Crystal	Space group	Case	Functional	Result	expt.
beta-cristobalite silica	No. 122	+1.5% biaxial strain in the (110) plane	r²SCAN	mean atomic volume 15 Å^3/atom	unstrained SiO2 (P3221): volume 12.58 Å³/atom (298 K, diffraction)
orthorhombic Ti₃NiPd₂Ge₃	No. 38	-	r²SCAN	lowest optical phonon frequency at Γ (imaginary shown as negative) 85.19 cm^-1	-